First-principles data

| formula | symmetry | system | method | remark | result | measured |
|---|---|---|---|---|---|---|
| ordered CuGa0.5Al0.5O2 | #164 | neutral V_Cu, (0001) biaxial strain ε = -1.2%, 32-atom cell, relative to the pure elements | PBE+D3 | doubtful: it includes the strain energy of another functional's geometry | E_f 1.24 eV | - |
| ordered Mg0.5Zn0.5F2 | #113 | (100)-oriented surface, 4.7 Å thick film | PBEsol | - | surface energy σ 0.79 J m⁻² | - |
| Bi1 Ge1 Sb1 Te4 | #160 | nanosheet, 1 ML | optB88-vdW | - | computed VBM–CBM gap 0.31 eV | bulk Bi1 Ge1 Sb1 Te4 (trigonal, R-3m): band gap = 0.2 eV |
| ordered GaP0.25As0.5Sb0.25 | #156 | Se_P, 1 out of 4 | SCAN | doubtful: it includes the strain energy of another functional's geometry | substitutional energy 0.30 eV | - |
| Si4 Ti1 V1 | #22 | (110)-oriented surface, 4.1 Å thick film | LDA | - | density of states N(E) averaged over approximately E_F ± 0.2 eV 0.700 states/eV per atom | - |
| N3 V1 Zr2 | #164 | Sn_Zr, 25% Sn doping | PBEsol | doubtful | density of states N(E) averaged over approximately E_F ± 0.4 eV 0.393 states/eV per atom | - |
| Cl6 Fe1 Ru1 | #146 | nanosheet, 2-layer-thick film | PBE | - | computed VBM–CBM gap 0.00 eV | - |
| ordered CsK0.5Rb0.5S3 | #8 | - | PBEsol | - | shortest interatomic distance d_min 2.081 Å | - |
| ordered In0.5Al0.5Se0.5Te0.5 | #6 | - | PBE+D3(BJ) | - | ρ 4.901 g/cm³; mean nearest-neighbour (NN) spacing 2.565 Å; a-axis length 6.983 Å; b lattice parameter 4.015 Å; c-axis length 8.734 Å; β (conventional cell) 105.4 degrees | - |
| VSnS4 | C2/m | sheet, 1 layer | LDA | doubtful: it includes the strain energy of another functional's geometry | formation energy -0.58 eV/atom | - |
| Cd2 Pb1 Se1 Te2 | #8 | - | PET-MAD-S 1.6 (machine-learned potential) | - | mean atomic volume 33.6 Å³/atom | - |
| wurtzite indium antimonide | - | - | PBE | - | a-axis length 4.662 Å; c-axis length 7.670 Å; ρ 5.443 g/cm³; mean nearest-neighbour (NN) spacing 2.860 Å; shortest interatomic distance d_min 2.860 Å | InSb (F-43m): density = 5.775 g/cm³ (298 K); InSb (P63mc): a = 4.571, c = 7.522 Å (nanostructure, X-ray diffraction) |
| Li3 P1 S3 Se1 | #8 | Cl_Se, 1 out of 8 | HSE06 | doubtful | computed widest DOS gap near the Fermi level E_F 1.774 eV | - |
| Co2 Hf1 Si2 | #139 | (100)-oriented surface, 7.5 Å thick film | PBE | - | E_vac − E_F 4.58 eV | - |
| hafnon (hafnium silicate) | - | (110)-oriented surface, 9.4 Å thick film | LDA | - | CBM depth below vacuum 3.94 eV | - |
| CuPt-type In0.5Al0.5P | - | (11-20)-oriented surface, 4.1 Å thick film | optB88-vdW | - | CBM depth below vacuum 3.87 eV | - |